DFT results

| Compound | Space group | Case | Method | Result | measured |
|---|---|---|---|---|---|
| A15 Cr₃Ga | Pm-3n | - | PBEsol | volume 12 Å³/atom | volume 12.58 Å³/atom (diffraction) |
| tetragonal CsAuBr3 perovskite | I4/mmm | on the r2SCAN+rVV10 structure | r²SCAN+rVV10 with independent particles and HSE06's gap, where absorption reaches 1 per μm | computed E_g,opt 0.78 eV | band gap 1.6 eV (optical measurement) |